DFT results

With r2SCAN meta-GGA, we obtain for orthorhombic Al6Co5Mn in Cmmm, no. 65 a volume per atom of 11.8 Å³ per atom. Calculations on monoclinic Sb3Se4 in C2/m, no. 12 with r2SCAN+rVV10 yield a work function of the most stable termination of the lowest-energy surface of 5.29 eV. Calculations on rhombohedral ordered HgSe0.2S0.8 in R3m, no. 160 with r2SCAN meta-GGA yield a net magnetization of 0.00 μ_B/atom. Calculations on hexagonal Ni6HfGe4 in P-6m2, no. 187 with r2SCAN meta-GGA yield a ρ of 9.56 g/cc, an E_hull (compound itself excluded from the hull) of 33 meV/atom, a cohesive energy of 4.91 eV atom⁻¹ and a DOS at E_F of 0.63 per eV per atom. With B3LYP, we obtain for tetragonal Bi8Lu7LaO32 in I4, no. 79 a net magnetization of 0.00 μ_B/atom. With r2SCAN meta-GGA, we obtain for rhombohedral Ti3Y4PbO14(0001) surface in R-3m, no. 166 (remark: may be polar) a surface formation energy of 1.27 J/m². Calculations on tetragonal Ga2Hf(116) surface in I41/amd, no. 141 with r2SCAN meta-GGA (remark: on (116), with the saddle 0.39 eV below the gas) yield a r2SCAN H2O(g) dissociative chemisorption barrier of 0.00 eV. Calculations on Gd(SO4)F in P21/c with r2SCAN meta-GGA yield a formation enthalpy of -2.68 eV atom⁻¹. Calculations on monoclinic Mo5LaO8 in P21/c, no. 14 with HSE06 hybrid DFT yield a theoretical direct band gap of 0.57 eV and a ρ of 7.76 g/cc. Calculations on orthorhombic RhBa in Cmcm, no. 63 with r2SCAN meta-GGA yield a volume per atom of 30.4 Å³ per atom. Calculations on tetragonal In6ScCa in P4/mmm, no. 123 with r2SCAN meta-GGA yield a ρ of 6.68 g/cc, an E_hull (compound itself excluded from the hull) of 26 meV/atom, a cohesive energy of 2.96 eV atom⁻¹ and a DOS at E_F of 0.48 per eV per atom. With HSE06 with spin-orbit coupling, we obtain for Ruddlesden–Popper Sn2Ba3O7 a HSE06 direct–fundamental gap difference including SOC of 0.26 eV and a SOC-induced band gap narrowing (HSE06) of 0.00 eV. Calculations on L12 TiCo3 in Pm-3m with r2SCAN meta-GGA yield a volume per atom of 11.5 Å³ per atom. When it is measured, the volume is 11.38 Å³/atom (diffraction). Calculations on tetragonal Ga2SiTe in I-42d, no. 122 with r2SCAN+rVV10 yield a bulk modulus B_0 of 59 GPa. With r2SCAN meta-GGA, we obtain for monoclinic TiMgTm2O6(010) surface in P21/c, no. 14 a surface formation energy of 1.50 J/m². With HSE06 hybrid DFT, we obtain for Sc3VO6 in R-3 a theoretical energy gap of 2.90 eV. Calculations on rhombohedral RhFe12(11-20) surface in R-3, no. 148 with r2SCAN meta-GGA yield a surface formation energy of 2.55 J/m². With r2SCAN meta-GGA, we obtain for orthorhombic Ta2Ti4Ge5 in Ibam, no. 72 a bulk modulus B_0 of 156 GPa. With r2SCAN meta-GGA, we obtain for cubic Ta4Sr3O12(411) surface in Im-3m, no. 229 a surface formation energy of 1.40 J/m². Calculations on tetragonal GaHg2CuS4 in I-4, no. 82 with HSE06 hybrid DFT yield a formation enthalpy of -0.48 eV atom⁻¹. With r2SCAN+D4, we obtain for monoclinic Zn2TeCl3 in P21/c, no. 14 a net magnetization of 0.00 μ_B/atom. Calculations on Fe4CoGa in P4/mmm with r2SCAN meta-GGA yield a net magnetization of 2.04 μ_B/atom. With r2SCAN meta-GGA, we obtain for tetragonal W3Nb2(107) surface in I4/mmm, no. 139 a surface formation energy of 3.24 J/m². With r2SCAN+U+rVV10, we obtain for monoclinic V4Ti2O9(10-1) surface in C2/c, no. 15 an E_vac − E_VBM of 3.67 eV. Calculations on orthorhombic Zn3Rh4La2 in Cmce, no. 64 with r2SCAN meta-GGA yield a ρ of 9.13 g/cc, an E_hull (compound itself excluded from the hull) of 42 meV/atom, a cohesive energy of 4.42 eV atom⁻¹ and a DOS at E_F of 0.39 per eV per atom. Calculations on cubic ReW2Ti in F-43m, no. 216 with r2SCAN meta-GGA yield a net magnetization of 0.00 μ_B/atom. With an estimate of Ce³⁺'s light (PBEsol ΔSCF and a learned potential's force constants), we obtain for weberite-type TaLa3O7 in Cmcm, no. 63 an estimated Ce³⁺ Stokes shift of 0.57 eV and an estimated spectral width of each of the two luminescence bands of trivalent cerium at room temperature of 318 meV. With r2SCAN+rVV10, we obtain for orthorhombic Bi2SeS2 in Pnma, no. 62 a formation enthalpy of -0.43 eV atom⁻¹. Calculations on monoclinic UIn2Sr3O9 in P21/c, no. 14 with r2SCAN meta-GGA yield a volume per atom of 14.4 Å³ per atom. With r2SCAN meta-GGA, we obtain for tetragonal CoHoC(101) surface in P42/mmc, no. 131 a vacuum work function of 3.03 eV. With r2SCAN meta-GGA, we obtain for monoclinic Ba2GeSe in C2/m, no. 12 a net magnetization of 0.00 μ_B/atom. With r2SCAN+rVV10, we obtain for rhombohedral ordered ZnSe0.75S0.25 in R3m, no. 160 a formation enthalpy of -0.85 eV atom⁻¹.